DFT results

compound & space group & case & method & result & experiment \\
\hline
LiBSe2 & I-42d & -1% uniaxial strain along [001] & DFT-r2SCAN & volume 17.7 A^3/atom & - \\
La$_{2}$Rh$_{4}$FeSb$_{3}$ & P-4m2 & on the lattice of La2Rh4FeAs3 & DFT-r2SCAN & electronic density of states near the Fermi level (within about 0.2 eV) 0.530 states/eV per atom; spin polarization around the Fermi energy -22.00 %; shear modulus (VRH average) 61.56 GPa; Hill Young's modulus E$_{H}$ 169.3 GPa; elastic constant C$_{11}$ 291.9 GPa; elastic constant C$_{12}$ 162.9 GPa & - \\
Sr & Im-3m & - & DFT-PBEsol & volume 51.2 A^3/atom & Sr (Fm-3m): volume = 56.32 Å³/atom (diffraction) \\
Mo$_{4}$GaSiC$_{2}$ & P-6m2 & - & DFT-r2SCAN & heat of formation -0.15 eV atom⁻¹ & - \\